First-principles data

HSE06 predicts that orthorhombic PO$_{2}$F (P2$_{1}$2$_{1}$2$_{1}$) has a calculated smallest direct gap of 7.79 eV.
HSE06 gives orthorhombic Cs$_{2}$AgVS$_{4}$ (Fddd) a calculated smallest direct gap of 2.65 eV, a ρ$_{calc}$ of 3.55 g/cm3 and a decomposition energy ΔE$_{d}$ (compound minus competing phases) of -34 meV/atom.
HSE06 gives monoclinic NaC$_{4}$O$_{3}$N$_{2}$H$_{4}$Br (C2/c) a calculated smallest direct gap of 4.44 eV.
r²SCAN gives orthorhombic Pt$_{2}$IrO$_{6}$ (Pbcn) a calculated smallest direct gap of 0.47 eV.
r²SCAN gives CaAgCuCl4 (Pm) a calculated smallest direct gap of 0.81 eV.
HSE06 gives cubic Cu$_{2}$ZnO$_{4}$ (Fd-3m) a calculated smallest direct gap of 2.19 eV, a ρ$_{calc}$ of 6.04 g/cm3 and a decomposition energy ΔE$_{d}$ (compound minus competing phases) of 125 meV/atom.
r²SCAN predicts that SrInRuO5 (P212121) has a calculated smallest direct gap of 1.33 eV.
HSE06 gives triclinic Zr$_{7}$O$_{8}$N$_{4}$ (P1) a calculated smallest direct gap of 4.24 eV, a ρ$_{calc}$ of 5.93 g/cm3 and a decomposition energy ΔE$_{d}$ (compound minus competing phases) of 31 meV/atom.
HSE06 predicts that monoclinic Na$_{7}$In$_{2}$IO$_{10}$ (C2/m) has a calculated smallest direct gap of 3.15 eV and a calculated electronic band gap E$_{g}$ with SOC included of 3.13 eV.
HSE06 gives trigonal KAsTeO$_{6}$ (P312) a calculated smallest direct gap of 5.17 eV.
r²SCAN gives orthorhombic Ba$_{2}$AgTaO$_{5}$ (Cmcm) a calculated smallest direct gap of 2.35 eV.
r²SCAN gives monoclinic YRh(BO$_{3}$)$_{2}$ (C2/c) a calculated smallest direct gap of 2.14 eV.
HSE06 gives In4Ga3P3Se6 (F222) a calculated smallest direct gap of 1.32 eV.
HSE06 predicts that rhombohedral KScTe$_{2}$ (R-3m) has a calculated smallest direct gap of 2.24 eV and a calculated electronic band gap E$_{g}$ with SOC included of 1.23 eV.
r2SCAN+U gives monoclinic GaTiIrO$_{5}$ (Cc) a calculated smallest direct gap of 1.50 eV.
HSE06 predicts that BaCN2 (I4/mcm) has a calculated smallest direct gap of 4.03 eV.
r2SCAN+rVV10 predicts that trigonal V$_{2}$MoSe$_{6}$ (P3m1) has a calculated smallest direct gap of 0.40 eV.
r2SCAN+U predicts that Li2Al2VO5 (R3m) has a calculated smallest direct gap of 2.35 eV.
HSE06 gives monoclinic Ag$_{2}$In$_{2}$Te$_{3}$S (C2) a calculated smallest direct gap of 1.06 eV.
r²SCAN gives ZnGa2SnO6 (R3) (no spin) a calculated smallest direct gap of 2.70 eV.
r²SCAN predicts that triclinic Ra$_{3}$BaBi$_{2}$O$_{9}$ (P-1) (ISPIN = 1) has a calculated smallest direct gap of 1.23 eV.
HSE06 gives cubic CsK$_{2}$Sb (Fm-3m) a calculated smallest direct gap of 1.62 eV. As measured, CsK2Sb (Fm-3m) has a band gap of 1.0 eV (cubic, AlCu2Mn type, p-type).
HSE06 predicts that orthorhombic K$_{2}$Fe$_{2}$TiO$_{6}$ (C222$_{1}$) has a calculated smallest direct gap of 4.56 eV, a ρ$_{calc}$ of 2.80 g/cm3 and a decomposition energy ΔE$_{d}$ (compound minus competing phases) of 70 meV/atom.
r2SCAN+rVV10 predicts that monoclinic Bi$_{2}$O$_{3}$ (Cm) has a calculated smallest direct gap of 2.34 eV. In the lab, Bi2O3 (β, tetragonal, P-421c) shows a band gap of 2.58 eV.
HSE06 gives orthorhombic CaMnO$_{3}$ a calculated smallest direct gap of 2.59 eV. As measured, it has a band gap of 1.55 eV (onset of optical conductivity).
r²SCAN gives trigonal Y$_{3}$CuO$_{5}$ (P31m) a calculated smallest direct gap of 2.42 eV.
r2SCANh gives tetragonal FeO (P4$_{2}$/mmc) a calculated smallest direct gap of 1.06 eV, a ρ$_{calc}$ of 5.02 g/cm3 and a decomposition energy ΔE$_{d}$ (compound minus competing phases) of 104 meV/atom. In the lab, FeO (wüstite, NaCl type, Fm-3m) shows a density of 5.7 g/cm³ (iron-deficient Fe1-xO).
HSE06 predicts that NdO5Ru2 (No. 62) (remark: 4f levels left out) has a calculated smallest direct gap of 1.74 eV.
r²SCAN gives hexagonal CuSc$_{2}$TaN$_{4}$ (P6$_{3}$/mmc) a calculated smallest direct gap of 0.62 eV.
r2SCAN+rVV10 gives orthorhombic Au$_{2}$HgAs$_{2}$ (Cmcm) a calculated smallest direct gap of 0.51 eV.
HSE06 gives B3 BeTe a calculated smallest direct gap of 4.48 eV. In experiments on it, the smallest direct gap is 4.2 eV.
r2SCAN+U predicts that trigonal Ti$_{5}$V$_{14}$O$_{24}$ (P-3m1) has a calculated smallest direct gap of 1.04 eV.